Calculated properties

- chalcopyrite CuGaS2 (space group #122), -0.75% (001) biaxial strain: PET-MAD-S 1.6 (machine-learned potential) (remark: without LO-TO splitting) highest phonon wavenumber at q = 0 (without LO–TO splitting) 350 cm⁻¹; vs expt.: unstrained CuGaS2 (chalcopyrite, I-42d): highest zone-centre phonon = 372 cm⁻¹ (Raman spectroscopy)
- MnZn3Te4 (space group P-42m): vdW-DF2 me* 0.87 m0
- AlIrLiZr (space group #216), in the ZrIrCuAl lattice: PBEsol lowest optical phonon frequency at Γ (imaginary shown as negative) 158.4 cm⁻¹
- Ba2CuO3 (space group #71): r²SCAN atomic volume 17.0 A^3/atom
- Zr2AuGa (space group Pmmm): PET-OMat-S (machine-learned potential) lowest optical phonon frequency at Γ (imaginary shown as negative) 94.27 cm⁻¹
- BeHgMg2S4 (space group #160): PBEsol (remark: doubtful) orientationally averaged electronic relative permittivity εr,∞ 5.490, n_avg (long-wavelength limit, mean over directions) 2.343
- LiSrP (space group P63/mmc): PBEsol median optical transition energy 3.436 eV
- H3Hf3I3SeTe2 (space group #8): r²SCAN+D3(BJ) (remark: doubtful) me* 0.95 m0
- CdCu2GeS2Te2 (space group #42): HSE06 (remark: without LO-TO splitting) highest phonon wavenumber at q = 0 (without LO–TO splitting) 335 cm⁻¹
- Pb2SeTe (space group #59): r²SCAN+SOC atomic volume 32.0 A^3/atom
- AgMg4Rb3Sb4 (space group #107): PBEsol (remark: doubtful: the cell and its end members may not have kept one structure) enthalpy of mixing ΔH_mix from the P4/nmm end members RbMgSb and AgMgSb 44.58 meV/atom
- AsH2SbSr2 (space group #6): HSE06 enthalpy of mixing ΔH_mix from the P21/m end members SrAsH and SrSbH 19.61 meV/atom
- AsBiCs2Ga2O (space group #8): revPBE0 enthalpy of mixing ΔH_mix from the C2/m end members Cs2Ga2As2O and Cs2Ga2Bi2O 25.49 meV/atom
- Br4I2InRb2Sc (space group #2): HSE06 calculated band gap Eg 3.06 eV
- In2Al2PAs3 (space group R3m): PBEsol (remark: doubtful) lattice thermal conductivity in the c direction at room temperature 7.790 W/mK
- AlInN4Sc2 (space group #65), -2% (100) biaxial strain: PBEsol on HSE06 bands with spin–orbit coupling orientation-averaged electron mobility at room temperature 327.0 cm2/V·s, electron mobility μe normal to the strain plane at room temperature 477.1 cm2/V·s, directionally averaged hole mobility at room temperature 301.3 cm2/V·s, average hole mobility in the strained plane at room temperature 335.2 cm2/V·s, μh (300 K, perpendicular to the strained plane) 233.6 cm2/V·s
- AsCu3Se2Te2 (space group #5), uniaxial [001] strain of +3%, laterally clamped: TASK average DOS within approximately ±0.2 eV of the Fermi level 0.288 states/eV per atom
- Fe5Co (space group P-62m): r²SCAN average DOS within approximately ±0.4 eV of the Fermi level 1.328 states/eV per atom, maximum zone-centre vibrational frequency of the computational cell 346.9 cm⁻¹, alloy formation energy referenced to the P63/mmc phases of cobalt and iron 75.38 meV/atom
- Cu2MgSSe3Si (space group #8): PBEsol lowest optical phonon frequency at Γ (imaginary shown as negative) 57.28 cm⁻¹
- NiTi2V (space group #123): PBEsol elastic tensor component C13 126.8 GPa, elastic tensor component C33 222.0 GPa, elastic tensor component C44 71.37 GPa, Poisson's ratio νH in the Hill approximation 0.369
- CaIn2Pt (space group #63): HSE06 calculated band gap Eg 0.00 eV; vs expt.: band gap = 0 eV (metallic, no gap)
- Ga2P2Sr (space group #166): PET-OMat-S (machine-learned potential) B0 61 GPa
- Al2GaN4Y (space group #25): r²SCAN atomic volume 12.3 A^3/atom
- CsMg4As3 (space group P4/mmm): SCAN+rVV10 harmonic mean of the directional hole effective masses 1.050 m0
- Cu2TeBr6 (space group R-3), -2.4% uniaxial strain along [1-100]: r²SCAN calculated band gap Eg 1.58 eV
- AlAsPTl (space group #115): PET-OMAD-S (machine-learned potential) (remark: without LO-TO splitting) highest phonon wavenumber at q = 0 (without LO–TO splitting) 390 cm⁻¹
- MnO3Si (space group #51), in the CuSiO3 lattice: rVV10 calculated band gap Eg 0.00 eV
- MoNbV2 (space group #216): r²SCAN bulk resistivity at room temperature 18.6 micro-ohm cm
- InLa7 (space group #225), uniaxial [110] strain of +4.5%, laterally clamped: HISS average DOS within approximately ±0.2 eV of the Fermi level 1.221 states/eV per atom, energy difference ΔE with respect to the unstrained lattice 10.03 meV/atom, uniaxial stress (tension positive) 1.895 GPa
- CuAu-ordered AlGaN2 (space group #115), under 4 GPa: PBEsol (remark: without LO-TO splitting) highest phonon wavenumber at q = 0 (without LO–TO splitting) 703 cm⁻¹
- Al3CuRh2W2 (space group #99), in the W2Ag2CuAl3 lattice: PBEsol average DOS within approximately ±0.2 eV of the Fermi level 0.524 states/eV per atom
- Zr2MoAu (space group Fm-3m), on the lattice of Ti2MoAu: HSE06 lowest optical phonon frequency at Γ (imaginary shown as negative) 181.4 cm⁻¹